[HSEsol] tetragonal Al4CuNi5 in P4/mmm, no. 123, (1 1 0) slab, 6.1 Å film: theoretical VBM–CBM gap = 0.0 eV
[r2SCAN+SOC] trigonal Rh3Y2Mg in P-3m1, no. 164: theoretical VBM–CBM gap = 0.0 eV
[GGA-PBEsol] rhombohedral AlGa3As3Sb in R3m, no. 160, (11-20) slab, 10.2 Å film: theoretical VBM–CBM gap = 0.5 eV
[GGA-PBEsol] tetragonal MgRb2Cl2I2 in I4/mmm, no. 139: theoretical VBM–CBM gap = 3.5 eV
[BLYP] tetragonal PbSrSe2 in P4/mmm, no. 123, (1 1 0) slab, 15.4 Å film: theoretical VBM–CBM gap = 1.1 eV
[HSEsol] Hg3ZrSe2Br6 in P21/c, (001) surface, 20.3 Å film: theoretical VBM–CBM gap = 2.3 eV
[HISS] orthorhombic CdSiN2 in Pna2_1, no. 33, (0 1 0) slab, 16.7 Å film: theoretical VBM–CBM gap = 3.4 eV
[r2SCAN+rVV10] Ni2InSn2 in Pmmn, (100) surface, 4.4 Å film: theoretical VBM–CBM gap = 0.0 eV
[LDA] Sc2InN3 in C2/c: theoretical VBM–CBM gap = 1.2 eV
[HSE03] tetragonal Zn2MgSSe2 in I-4m2, no. 119, (1 0 0) slab, 4.0 Å film: theoretical VBM–CBM gap = 3.4 eV
[PBEsol+DMFT] tetragonal NiPt4Fe4 in I4/mmm, no. 139, (1 1 0) slab, 11.4 Å film: theoretical VBM–CBM gap = 0.0 eV
[HISS+SOC] monoclinic GaIn5Sb6 in C2, no. 5, (1 0 0) slab, 20.5 Å film: theoretical VBM–CBM gap = 0.9 eV
[rVV10] monoclinic CuAsF5 in C2/c, no. 15, isolated sheet, 2 layers (remark: not the ground state): theoretical VBM–CBM gap = 0.5 eV
[HSE] cubic FeTa3 in Pm-3n, no. 223: theoretical VBM–CBM gap = 0.0 eV
[r2SCAN+D3(BJ)-ATM] tetragonal Cs2TeCl4I2 in I4/mmm, no. 139, (1 0 1) slab, 12.5 Å film: theoretical VBM–CBM gap = 2.2 eV
[HSE] TaNb9 in P4/mmm: theoretical VBM–CBM gap = 0.0 eV
[r²SCAN] monoclinic BeCd3S2Te2 in Pm, no. 6: theoretical VBM–CBM gap = 0.8 eV
[GGA-PBEsol] Mo4BSi in P4/mcc, (101) surface, 3.7 Å film: theoretical VBM–CBM gap = 0.0 eV
[HISS] ZrNbO4 in C2/m, (001) surface, 19.2 Å film (remark: doubtful: a missing or small moment may come from starting with too little spin, or none): theoretical VBM–CBM gap = 0.0 eV
[r2SCAN+SOC] tetragonal SnNi6Te2 in I4mm, no. 107: theoretical VBM–CBM gap = 0.0 eV
[GGA-PBEsol] trigonal Au2NiSb6 in P-31m, no. 162, (11-20) slab, 10.2 Å film: theoretical VBM–CBM gap = 0.0 eV
[HISS] Zr2GaC in R-3m: theoretical VBM–CBM gap = 0.0 eV
[r2SCAN+D3(BJ)] AlGa3TeS2Se in Cm: theoretical VBM–CBM gap = 1.4 eV
[HSE12] Sc5Ir4In in P4/mmm: theoretical VBM–CBM gap = 0.0 eV
[r²SCAN] orthorhombic In6Mg2Sr in Immm, no. 71, (1 0 0) slab, 4.4 Å film: theoretical VBM–CBM gap = 0.0 eV
[r²SCAN] CaTaNO2 in I4/mcm, (100) surface, 10.9 Å film: theoretical VBM–CBM gap = 2.0 eV [observed: bulk CaTaNO2 (perovskite, Pnma): optical gap = 2.4 eV (powder, 298 K, diffuse reflectance onset)]
[HSE] monoclinic V2OH2F2 in C2/c, no. 15: theoretical VBM–CBM gap = 2.7 eV
[SCAN] Pt: theoretical VBM–CBM gap = 0.0 eV [observed: band gap = 0 eV (a metal, no gap)]
[PBEsol+D3(BJ)] monoclinic Sb6Se4Te5 in C2/m, no. 12: theoretical VBM–CBM gap = 0.0 eV
[HSE03] monoclinic ordered InCl0.6I0.4 in C2/m, no. 12, (1 0 0) slab, 19.0 Å film: theoretical VBM–CBM gap = 2.1 eV
[HSE] Mg6La2Ge3, (10-10) film, about 7 Å thick (on the ordered crystal's own axes), with Pb for the outermost Ge: theoretical VBM–CBM gap = 0.0 eV
[HSE] trigonal Bi2AcLi2K in P-3m1, no. 164, (11-20) slab, 9.8 Å film: theoretical VBM–CBM gap = 1.0 eV